First-principles data

WSiAs (P4/nmm) by PBEsol (remark: without LO-TO splitting) -> top zone-centre optical mode 454 cm^-1
rock-salt RbF (Fm-3m) by PBE (remark: without LO-TO splitting) -> top zone-centre optical mode 135 cm^-1; vs observed: highest zone-centre phonon = 156 cm⁻¹ (far-infrared reflection)